Simulation summary

When neutral interstitial Te (Te$_{\mathrm{i}}$) in triclinic BiSbSeTe$_{2}$ (No. 1) (30-atom host supercell) is calculated with r²SCAN+rVV10, the calculated largest eigenvalue gap in the neighborhood of the Fermi level is 0.215 eV and the calculated electronic gap between occupied and empty levels is 0.215 eV.
We ran r2SCAN on a neutral Pb-site vacancy (V$_{\mathrm{Pb}}$) in galena (PbS) (32-atom host supercell) and found that its calculated largest eigenvalue gap in the neighborhood of the Fermi level is 0.669 eV and its calculated electronic gap between occupied and empty levels is 0.000 eV. Experimentally, undoped PbS (Fm-3m) has a band gap of 0.41 eV (bulk).
We ran HSE06 on a neutral Ta-site vacancy (V$_{\mathrm{Ta}}$) in tetragonal AlBa$_{2}$O$_{6}$Ta (No. 123) (40-atom host supercell) and found that its calculated largest eigenvalue gap in the neighborhood of the Fermi level is 3.377 eV, its calculated electronic gap between occupied and empty levels is 0.000 eV, its cell spin magnetic moment is 5 μB and its max. atomic spin moment m$_{s}$ is 0.607 μB.
We ran PBE0 on a neutral Ca-site vacancy (V$_{\mathrm{Ca}}$) in rhombohedral Ca$_{2}$O$_{8}$Pt$_{3}$ (No. 166) (26-atom host supercell) and found that its calculated largest eigenvalue gap in the neighborhood of the Fermi level is 1.688 eV, its calculated electronic gap between occupied and empty levels is 1.501 eV and its max. atomic spin moment m$_{s}$ is 0.151 μB.
We ran HSE06@PBE on tetragonal ordered Cd$_{0.5}$Zn$_{0.5}$S (No. 115) and found that its calculated largest eigenvalue gap in the neighborhood of the Fermi level is 2.425 eV and its calculated electronic gap between occupied and empty levels is 2.425 eV.
We ran PBE+D3(BJ) on triclinic Al$_{9}$Ga$_{3}$NO$_{17}$ (No. 1) and found that its calculated largest eigenvalue gap in the neighborhood of the Fermi level is 2.669 eV and its calculated electronic gap between occupied and empty levels is 1.234 eV.
When trigonal Al$_{3}$As$_{2}$BP$_{2}$ (No. 156) is calculated with AM05, the calculated largest eigenvalue gap in the neighborhood of the Fermi level is 0.748 eV and the calculated electronic gap between occupied and empty levels is 0.748 eV.
We ran HSE06@PBE on monoclinic ordered In$_{0.5}$Ga$_{0.5}$P (No. 6) and found that its calculated largest eigenvalue gap in the neighborhood of the Fermi level is 1.591 eV and its calculated electronic gap between occupied and empty levels is 1.591 eV. Experimentally, In0.5Ga0.5P (alloy, F-43m) has a band gap of 1.9 eV (298 K, direct, random alloy (disordered Ga/In)).
We ran HSE06@PBE on a neutral Te-site vacancy (V$_{\mathrm{Te}}$) (site 2 of 4) in orthorhombic ordered W$_{0.25}$Mo$_{0.75}$Te$_{2}$ (No. 25) (24-atom host supercell) and found that its calculated largest eigenvalue gap in the neighborhood of the Fermi level is 0.564 eV and its calculated electronic gap between occupied and empty levels is 0.564 eV.
When orthorhombic GeMgO$_{4}$Zn (No. 74) is calculated with r2SCAN, the calculated largest eigenvalue gap in the neighborhood of the Fermi level is 2.698 eV and the calculated electronic gap between occupied and empty levels is 2.698 eV.
When tetragonal ordered Hf$_{0.5}$Zr$_{0.5}$O$_{2}$ (No. 119) is calculated with PBEsol0, the calculated largest eigenvalue gap in the neighborhood of the Fermi level is 6.427 eV and the calculated electronic gap between occupied and empty levels is 6.427 eV.
We ran HSE06@PBE on a neutral Se vacancy (next to 3 Mo) in WMoSe4 (P-6m2) (24-atom cell) and found that its calculated largest eigenvalue gap in the neighborhood of the Fermi level is 0.772 eV and its calculated electronic gap between occupied and empty levels is 0.772 eV. Experiment gives Mo0.5W0.5Se2 (monolayer, P63/mmc) an optical gap of 1.65 eV (monolayer, 12 K, photoluminescence).
We ran r²SCAN+rVV10 on stannite-type CoCu$_{2}$S$_{4}$Sn and found that its calculated largest eigenvalue gap in the neighborhood of the Fermi level is 0.392 eV and its calculated electronic gap between occupied and empty levels is 0.392 eV.
We ran PBE0 on trigonal ordered Hf$_{0.5}$Ti$_{0.5}$S$_{2}$ (No. 164) and found that its calculated largest eigenvalue gap in the neighborhood of the Fermi level is 1.555 eV and its calculated electronic gap between occupied and empty levels is 1.555 eV.
We ran PBE on MgZnO2 (P-6m2) and found that its calculated largest eigenvalue gap in the neighborhood of the Fermi level is 1.296 eV and its calculated electronic gap between occupied and empty levels is 1.296 eV. As measured, MgZnO2 (alloy, P63mc) has a band gap of 4.5 eV (film).
We ran PBEsol on substitutional Cl on the Se site (Cl$_{\mathrm{Se}}$) in hexagonal SeZn (site fraction 1/18) and found that its calculated largest eigenvalue gap in the neighborhood of the Fermi level is 1.234 eV and its calculated electronic gap between occupied and empty levels is 0.000 eV. Experiment gives undoped SeZn (wurtzite, P63mc) a band gap of 2.83 eV.
When Na2CaOF2 (P4/mmm) is calculated with PBE0, the calculated largest eigenvalue gap in the neighborhood of the Fermi level is 4.367 eV and the calculated electronic gap between occupied and empty levels is 4.367 eV.
We ran HSE06@PBE on GeSi2O6 (C2) and found that its calculated largest eigenvalue gap in the neighborhood of the Fermi level is 6.691 eV and its calculated electronic gap between occupied and empty levels is 6.691 eV.
We ran HSE06 on Cs2Mg2Br3I3 (P-6m2) and found that its calculated largest eigenvalue gap in the neighborhood of the Fermi level is 4.667 eV and its calculated electronic gap between occupied and empty levels is 4.667 eV.
We ran LDA on substitutional S on the N site (S$_{\mathrm{N}}$) (site 4 of 6) in monoclinic Al$_{3}$B$_{5}$N$_{8}$ (No. 8) (site fraction 1/16) and found that its calculated largest eigenvalue gap in the neighborhood of the Fermi level is 0.753 eV and its calculated electronic gap between occupied and empty levels is 0.000 eV.
When substitutional N on the O site (N$_{\mathrm{O}}$) (next to 2 Ta) in monoclinic NbO$_{5}$Ta (No. 6) (site fraction 1/20) is calculated with r2SCAN, the calculated largest eigenvalue gap in the neighborhood of the Fermi level is 1.311 eV and the calculated electronic gap between occupied and empty levels is 1.311 eV.
When open-framework Si (Si24) (Cmcm) is calculated with optB86b-vdW, the calculated largest eigenvalue gap in the neighborhood of the Fermi level is 0.541 eV and the calculated electronic gap between occupied and empty levels is 0.541 eV. When it is measured, the band gap is 1.29 eV (powder, optical absorption edge).
When a neutral S-site vacancy (V$_{\mathrm{S}}$) in tetragonal BaGeLi$_{2}$S$_{4}$ (No. 121) (32-atom host supercell) is calculated with HSE06@PBE, the calculated largest eigenvalue gap in the neighborhood of the Fermi level is 2.476 eV and the calculated electronic gap between occupied and empty levels is 2.476 eV. Experimentally, undoped BaGeLi2S4 (tetragonal, I-42m) has a band gap of 3.66 eV.
When substitutional Sn on the Ti site (Sn$_{\mathrm{Ti}}$) in cubic O$_{3}$SrTi (No. 221) (site fraction 1/8) is calculated with PBE, the calculated largest eigenvalue gap in the neighborhood of the Fermi level is 1.875 eV and the calculated electronic gap between occupied and empty levels is 1.875 eV. Experiment gives undoped O3SrTi (Pm-3m) a band gap of 3.2 eV (powder, photoelectrochemical photocurrent spectrum).